{"compound": "Al4SeS3Cl4", "space_group": "P3m1", "method": "rVV10", "shear modulus (Hill average) [GPa]": 14.13, "Young's modulus (Hill average) [GPa]": 36.35, "elastic constant C11 [GPa]": 84.01, "elastic constant C12 [GPa]": 26.24, "elastic constant C13 [GPa]": 7.78, "elastic constant C33 [GPa]": 34.38}
{"compound": "Ba6SnGeO2", "space_group": "Fm-3m", "method": "MACE-MPA-0 (machine-learned potential)", "shear modulus (Hill average) [GPa]": 23.36, "Young's modulus (Hill average) [GPa]": 59.01, "highest zone-centre vibration of the computed cell [cm⁻¹]": 272.5, "Poisson's ratio (Hill average)": 0.263, "longitudinal speed of sound in a polycrystal [km/s]": 3.676, "transverse speed of sound in a polycrystal [km/s]": 2.084}
{"compound": "ZrPtPd2", "space_group": "P4/mmm", "method": "PET-OMAD-S (machine-learned potential)", "shear modulus (Hill average) [GPa]": 91.92, "Young's modulus (Hill average) [GPa]": 237.7, "elastic constant C11 [GPa]": 290.4, "elastic constant C12 [GPa]": 151.3, "elastic constant C13 [GPa]": 138.7, "elastic constant C33 [GPa]": 286.1}
{"compound": "NbW3", "space_group": "P42/mmc", "method": "PET-MAD-S 1.6 (machine-learned potential)", "shear modulus (Hill average) [GPa]": 99.80, "Young's modulus (Hill average) [GPa]": 259.0, "elastic constant C11 [GPa]": 387.6, "elastic constant C12 [GPa]": 118.7, "elastic constant C13 [GPa]": 130.8, "elastic constant C33 [GPa]": 385.9}
{"compound": "V2CN", "space_group": "Amm2", "method": "PET-OMat-S (machine-learned potential)", "shear modulus (Hill average) [GPa]": 133.5, "Young's modulus (Hill average) [GPa]": 343.8, "Poisson's ratio (Hill average)": 0.287, "longitudinal speed of sound in a polycrystal [km/s]": 8.993, "transverse speed of sound in a polycrystal [km/s]": 4.912, "elastic Debye temperature [K]": 767.5}
{"compound": "MgCdVO4", "space_group": "Cm", "method": "MACE-MPA-0 (machine-learned potential)", "shear modulus (Hill average) [GPa]": 40.72, "Young's modulus (Hill average) [GPa]": 108.8, "highest zone-centre vibration of the computed cell [cm⁻¹]": 688.9, "Poisson's ratio (Hill average)": 0.336, "longitudinal speed of sound in a polycrystal [km/s]": 5.980, "transverse speed of sound in a polycrystal [km/s]": 2.974}
{"compound": "CsHg4P2As", "space_group": "P4/mmm", "method": "SevenNet-0+D3(BJ) (machine-learned potential)", "shear modulus (Hill average) [GPa]": 4.25, "Young's modulus (Hill average) [GPa]": 12.09, "elastic constant C11 [GPa]": 39.15, "elastic constant C12 [GPa]": 24.81, "elastic constant C13 [GPa]": 19.26, "elastic constant C33 [GPa]": 31.82}
{"compound": "Ba2MgCd3Sb4", "space_group": "C222", "method": "HSE06", "shear modulus (Hill average) [GPa]": 14.45, "Young's modulus (Hill average) [GPa]": 38.40, "highest zone-centre vibration of the computed cell [cm⁻¹]": 227.2, "energy of mixing from BaMg2Sb2 and BaCd2Sb2 in the I4/mmm structure [meV/atom]": -4.653, "Poisson's ratio (Hill average)": 0.329, "longitudinal speed of sound in a polycrystal [km/s]": 3.069}
{"compound": "HfTaTi2N4", "space_group": "I4/mmm", "method": "PET-OMAD-S (machine-learned potential)", "shear modulus (Hill average) [GPa]": 138.3, "Young's modulus (Hill average) [GPa]": 356.4, "elastic constant C11 [GPa]": 602.8, "elastic constant C12 [GPa]": 121.3, "elastic constant C13 [GPa]": 113.6, "elastic constant C33 [GPa]": 622.7}
{"compound": "barium hexafluoronickelate(IV)", "space_group": "R-3", "method": "PBEsol+U", "shear modulus (Hill average) [GPa]": 9.51, "Young's modulus (Hill average) [GPa]": 25.55, "elastic constant C11 [GPa]": 50.20, "elastic constant C12 [GPa]": 20.61, "elastic constant C13 [GPa]": 10.37}
{"compound": "CaV2O6", "space_group": "C2/m", "method": "PBEsol", "shear modulus (Hill average) [GPa]": 26.81, "Young's modulus (Hill average) [GPa]": 61.13, "Poisson's ratio (Hill average)": 0.140, "longitudinal speed of sound in a polycrystal [km/s]": 4.604, "transverse speed of sound in a polycrystal [km/s]": 2.979}
{"compound": "rock-salt gallium nitride", "space_group": "Fm-3m", "method": "r2SCAN", "shear modulus (Hill average) [GPa]": 159.7, "Young's modulus (Hill average) [GPa]": 392.2, "elastic constant C11 [GPa]": 363.7, "elastic constant C12 [GPa]": 178.3, "elastic constant C44 [GPa]": 230.0, "Poisson's ratio (Hill average)": 0.228, "experiment": "GaN (P63mc): shear modulus = 123 GPa (isotropic average of measured elastic constants), Young's modulus = 308 GPa (single crystal), Poisson's ratio = 0.18 (single crystal, 298 K)"}
{"compound": "HfRhSi2", "space_group": "Pmn21", "method": "PET-OMat-S (machine-learned potential)", "shear modulus (Hill average) [GPa]": 58.89, "Young's modulus (Hill average) [GPa]": 158.2, "Poisson's ratio (Hill average)": 0.344, "longitudinal speed of sound in a polycrystal [km/s]": 5.168, "transverse speed of sound in a polycrystal [km/s]": 2.523, "elastic Debye temperature [K]": 341.0}
{"compound": "CdHg2ZnTeS3", "space_group": "Cm", "method": "Stillinger-Weber (force field)", "shear modulus (Hill average) [GPa]": 26.67, "Young's modulus (Hill average) [GPa]": 70.58, "highest zone-centre vibration of the computed cell [cm⁻¹]": 404.9, "energy of mixing from CdHg2ZnTe4 and CdHg2ZnS4 in the Cm structure [meV/atom]": 46.54, "Poisson's ratio (Hill average)": 0.323, "longitudinal speed of sound in a polycrystal [km/s]": 3.964}
{"compound": "Ca2LaBiO6", "space_group": "R-3", "method": "SevenNet-l3i5 (machine-learned potential)", "shear modulus (Hill average) [GPa]": 52.01, "Young's modulus (Hill average) [GPa]": 132.8, "elastic constant C11 [GPa]": 186.4, "elastic constant C12 [GPa]": 82.40, "elastic constant C13 [GPa]": 55.54, "elastic constant C33 [GPa]": 147.2}
{"compound": "Ca3Sn2Cu2As4", "space_group": "P-3m1", "method": "PET-OMAD-S (machine-learned potential)", "shear modulus (Hill average) [GPa]": 30.76, "Young's modulus (Hill average) [GPa]": 75.68, "elastic constant C11 [GPa]": 113.6, "elastic constant C12 [GPa]": 37.03, "elastic constant C13 [GPa]": 21.49, "elastic constant C33 [GPa]": 59.47}
{"compound": "BaCaTe2", "space_group": "R-3m", "method": "PBEsol", "shear modulus (Hill average) [GPa]": 20.51, "Young's modulus (Hill average) [GPa]": 51.72, "elastic constant C11 [GPa]": 60.79, "elastic constant C12 [GPa]": 19.71, "elastic constant C13 [GPa]": 26.78}
{"compound": "CdRuNiPb", "space_group": "F-43m", "method": "SevenNet-0 (machine-learned potential)", "shear modulus (Hill average) [GPa]": 22.87, "Young's modulus (Hill average) [GPa]": 64.72, "elastic constant C11 [GPa]": 140.7, "elastic constant C12 [GPa]": 119.8, "elastic constant C44 [GPa]": 38.47, "Poisson's ratio (Hill average)": 0.415}
{"compound": "WPd4", "space_group": "I4/mmm", "method": "MACE-MPA-0 (machine-learned potential)", "shear modulus (Hill average) [GPa]": 78.70, "Young's modulus (Hill average) [GPa]": 208.0, "elastic constant C11 [GPa]": 332.3, "elastic constant C12 [GPa]": 111.2, "elastic constant C13 [GPa]": 151.3, "elastic constant C33 [GPa]": 258.0}
{"compound": "FeCo3Ni2", "space_group": "P2/m", "method": "EAM (force field)", "shear modulus (Hill average) [GPa]": 62.60, "Young's modulus (Hill average) [GPa]": 167.1, "Poisson's ratio (Hill average)": 0.335, "longitudinal speed of sound in a polycrystal [km/s]": 5.378, "transverse speed of sound in a polycrystal [km/s]": 2.680, "elastic Debye temperature [K]": 401.1}
{"compound": "Ir2NiGa", "space_group": "P4/mmm", "method": "PET-OMat-S (machine-learned potential)", "shear modulus (Hill average) [GPa]": 79.07, "Young's modulus (Hill average) [GPa]": 213.2, "elastic constant C11 [GPa]": 390.8, "elastic constant C12 [GPa]": 97.06, "elastic constant C13 [GPa]": 214.5, "elastic constant C33 [GPa]": 269.8}
{"compound": "W3Ta8Mo", "space_group": "Immm", "method": "PET-OMAD-S (machine-learned potential)", "shear modulus (Hill average) [GPa]": 43.57, "Young's modulus (Hill average) [GPa]": 122.2, "highest zone-centre vibration of the computed cell [cm⁻¹]": 214.6, "energy of mixing from WMo3 and WTa3 in the Fm-3m structure [meV/atom]": -42.80, "Poisson's ratio (Hill average)": 0.402, "longitudinal speed of sound in a polycrystal [km/s]": 3.929}
{"compound": "AlCoRhNi", "space_group": "Pmmm", "method": "r2SCAN", "remark": "doubtful", "shear modulus (Hill average) [GPa]": 77.26, "Young's modulus (Hill average) [GPa]": 205.2, "Poisson's ratio (Hill average)": 0.328, "longitudinal speed of sound in a polycrystal [km/s]": 6.004, "transverse speed of sound in a polycrystal [km/s]": 3.040, "elastic Debye temperature [K]": 439.6}
{"compound": "Hf4AgSnN2", "space_group": "P-6m2", "method": "PET-OMat-S (machine-learned potential)", "shear modulus (Hill average) [GPa]": 68.00, "Young's modulus (Hill average) [GPa]": 176.5, "elastic constant C11 [GPa]": 239.7, "elastic constant C12 [GPa]": 98.95, "elastic constant C13 [GPa]": 102.1, "elastic constant C33 [GPa]": 224.2}
{"compound": "tetragonal PdO", "space_group": "P42/mmc", "method": "PBEsol", "shear modulus (Hill average) [GPa]": 35.88, "Young's modulus (Hill average) [GPa]": 101.0, "elastic constant C11 [GPa]": 239.0, "elastic constant C12 [GPa]": 109.7, "elastic constant C13 [GPa]": 172.2, "elastic constant C33 [GPa]": 347.7}
{"compound": "InGaAlP3", "space_group": "Cc", "method": "PBEsol", "shear modulus (Hill average) [GPa]": 42.55, "Young's modulus (Hill average) [GPa]": 108.2, "Poisson's ratio (Hill average)": 0.272, "Vickers hardness (empirical estimate) [GPa]": 6.426, "longitudinal speed of sound in a polycrystal [km/s]": 5.932}
{"compound": "Hf2Co3Al", "space_group": "Cmmm", "method": "PET-OMat-S (machine-learned potential)", "shear modulus (Hill average) [GPa]": 68.44, "Young's modulus (Hill average) [GPa]": 178.3, "Poisson's ratio (Hill average)": 0.303, "longitudinal speed of sound in a polycrystal [km/s]": 4.753, "transverse speed of sound in a polycrystal [km/s]": 2.528, "elastic Debye temperature [K]": 344.9}
{"compound": "Sr2Ni2Ru2SiGe3", "space_group": "C2", "method": "PET-OMat-S (machine-learned potential)", "shear modulus (Hill average) [GPa]": 48.63, "Young's modulus (Hill average) [GPa]": 120.3, "highest zone-centre vibration of the computed cell [cm⁻¹]": 396.8, "energy of mixing from SrNiRuGe2 and SrNiRuSi2 in the I-4m2 structure [meV/atom]": -0.409, "Poisson's ratio (Hill average)": 0.237, "longitudinal speed of sound in a polycrystal [km/s]": 4.612}
{"compound": "BaMn2P2O", "space_group": "P4/mmm", "method": "SevenNet-l3i5 (machine-learned potential)", "shear modulus (Hill average) [GPa]": 35.81, "Young's modulus (Hill average) [GPa]": 96.08, "highest zone-centre vibration of the computed cell [cm⁻¹]": 534.0, "Poisson's ratio (Hill average)": 0.341, "longitudinal speed of sound in a polycrystal [km/s]": 5.342, "transverse speed of sound in a polycrystal [km/s]": 2.622}
{"compound": "Cu2GeS2Se", "space_group": "Imm2", "method": "PET-MAD-S 1.6 (machine-learned potential)", "shear modulus (Hill average) [GPa]": 29.28, "Young's modulus (Hill average) [GPa]": 77.16, "Poisson's ratio (Hill average)": 0.318, "longitudinal speed of sound in a polycrystal [km/s]": 4.730, "transverse speed of sound in a polycrystal [km/s]": 2.445, "elastic Debye temperature [K]": 303.4}
{"compound": "V6Ga2C", "space_group": "Immm", "method": "PET-OMat-S (machine-learned potential)", "remark": "doubtful: the cell is unstable against strain in DFT", "shear modulus (Hill average) [GPa]": 76.89, "Young's modulus (Hill average) [GPa]": 202.5, "Poisson's ratio (Hill average)": 0.317, "longitudinal speed of sound in a polycrystal [km/s]": 6.637, "transverse speed of sound in a polycrystal [km/s]": 3.438, "elastic Debye temperature [K]": 487.7}
{"compound": "A15 Nb3Pt", "space_group": "Pm-3n", "method": "PET-OMAD-S (machine-learned potential)", "shear modulus (Hill average) [GPa]": 75.51, "Young's modulus (Hill average) [GPa]": 200.9, "elastic constant C11 [GPa]": 343.0, "elastic constant C12 [GPa]": 124.8, "elastic constant C44 [GPa]": 58.79, "Poisson's ratio (Hill average)": 0.331}